First-principles data

formula, space group, case, functional, remark, result, measured
tetragonal HgGaS2, I4/mcm, -, PBEsol+D3, doubtful: it includes the strain energy of another functional's geometry, formation energy -0.5 eV per atom, -
tetragonal NbW3, P4/mmm, -, LDA, -, Debye temperature derived from elastic moduli 371.6 K, -
tetragonal NbRh2Al, P4/mmm, cell parameters taken from MoRh2Al, LDA, -, mean density of states in a window of roughly ±0.2 eV centred on E_F 0.530 states/eV per atom; mean magnitude of the group velocity on the Fermi surface 5.870 10⁵ m/s, -
wurtzite beryllium monosulfide, P6_3mc, "(11-20) biaxial strain, ε = +0.75%", r2SCAN, -, unit-cell parameter a 3.453 Å; unit cell dimension c 5.709 Å; mass per unit volume 2.326 g cm⁻³; mean nearest-neighbour (NN) spacing 2.113 Å; minimum first-shell coordination distance d_min of Be 2.113 Å; longest Be bond length in the first coordination shell 2.133 Å, "unstrained BeS (ZnS type, F-43m): density 2.36 g/cm³"
tetragonal Rb2AsI5, I4mm, -, MGGAC, -, average electron effective mass 0.63 m_e, -
rhombohedral Mg3Zn2O5, R-3m, at a pressure of 6 GPa, r2SCAN, -, unit-cell parameter a 2.962 Å; unit cell dimension c 36.16 Å; mass per unit volume 5.143 g cm⁻³; mean nearest-neighbour (NN) spacing 2.082 Å; minimum first-shell coordination distance d_min of Mg 2.070 Å; longest Mg bond length in the first coordination shell 2.086 Å, -
tetragonal Mn3FeNi2, P4/mmm, -, MEAM (force field), doubtful: it relaxed to a cell whose proportions differ from the given one's by over 8%, lowest zone-center optical phonon frequency (negative if imaginary) 131.8 cm⁻¹, -
YNi6P4, P-6m2, -, SevenNet-l3i5 (machine-learned potential), -, formation energy -0.7 eV per atom, -
hexagonal KZnAs, P6_3/mmc, -, r2SCANh, -, theoretical energy band gap 1.4 eV, -
trigonal BaMn2P2, P-3m1, -, PBEsol, -, magnetic moment per atom 0.7 Bohr magnetons per atom, -
orthorhombic Cu2CdPbS2Te2, Fmm2, at a pressure of 2 GPa, r2SCAN, -, volume per atom 25 Å3/atom, -
rhombohedral NaZnCl3, R-3, cell parameters taken from NaMnCl3, HSE06+BSE, -, binding energy of the lowest zero-momentum exciton 1.198 eV; excitation energy of the lowest-lying bright excitonic state 4.480 eV; BSE refractive index at 589 nm 1.886, -
monoclinic NaYAs2O7, C2, -2% uniaxial deformation along [100], PET-OMAD-S (machine-learned potential), -, strain energy 1.479 meV atom⁻¹; longitudinal stress in uniaxial tension (+) or compression (−) -1.620 GPa, -
rhombohedral PbZn4S4Te, R3m, -, HSE06, -, volume per atom 24 Å3/atom, -
Hf4PtCu, P4/mmm, -, r2SCAN, -, volume per atom 19 Å3/atom, -
Ga2Si, C2/m, -, LDA, -, mean density of states in a window of roughly ±0.2 eV centred on E_F 0.372 states/eV per atom, -
orthorhombic Rb2K3NaO2Te, Pmm2, -, HSE06, -, theoretical smallest direct gap 1.686 eV, -
NaCd2GaSeS3, Cm, -, r2SCAN, -, directionally averaged hole effective mass (harmonic mean) 0.486 m_e; max. Γ phonon freq. (computed cell) 344.6 cm⁻¹; mixing enthalpy with respect to I-42m NaCd2GaS4 and I-42m NaCd2GaSe4 2.140 meV atom⁻¹, -
cubic antiperovskite Sr3SiO, Pm-3m, -, PBEsol, -, volume per atom 25 Å3/atom, Sr3SiO (Pnma): volume 25.54 Å³/atom (diffraction)
In5GaAsPSb4, Cm, -, PBEsol, -, volume per atom 31 Å3/atom, -
triclinic TlTeS, P1, -, PBEsol, -, average electron effective mass 0.19 m_e, -
trigonal V3S5Se, P3m1, -, HSE06+D3(BJ), -, volume per atom 17 Å3/atom, -
cubic VInF3, Pm-3m, "(111) biaxial strain, ε = -1%", HSE06, -, theoretical energy band gap 2.3 eV, -
MgYScHfO6, R3, -1.2% biaxial strain in the (0001) plane, MACE-MPA-0+D3(BJ) (machine-learned potential), -, strain energy 3.552 meV atom⁻¹; average in-plane stress (tensile positive) -3.940 GPa, -
hexagonal Ga2Sb, P6_3/mmc, -, r2SCAN, -, formation energy 0.2 eV per atom, -
Rb3Sc3Te4Se2, C2/m, -, r2SCAN, -, mean Te–neighbor distance (3 nearest neighbors) 2.971 Å; mean Se–neighbor distance (3 nearest neighbors) 2.755 Å, -
tetragonal CaZrCo2, P4/mmm, cell parameters taken from CaZrIr2, vdW-DF-cx, -, mean density of states in a window of roughly ±0.2 eV centred on E_F 0.694 states/eV per atom; degree of spin polarisation around E_F -5.74 %; largest on-site spin moment 0.474 μB, -
tetragonal InB4PSb4, I-4, -, r2SCAN+rVV10, -, formation energy 0.3 eV per atom, -
chalcopyrite copper thiogallate, -, -, LDA, without LO-TO splitting, maximum zone-center phonon frequency (no LO-TO splitting) 369 cm⁻¹, "highest zone-centre phonon 372 cm⁻¹ (chalcopyrite, Raman spectroscopy)"
cubic Ta2WRu, Fm-3m, -, r2SCAN, doubtful: two programs disagree under PBEsol, resistivity ρ at 300 K 8 μΩ-cm, -
trigonal K4Se3S, P3m1, -, HSE06, -, lowest zone-center optical phonon frequency (negative if imaginary) 41.30 cm⁻¹, -
orthorhombic WInO4, Cmmm, "(001) biaxial strain, ε = +3%", LDA, -, volume per atom 12 Å3/atom, -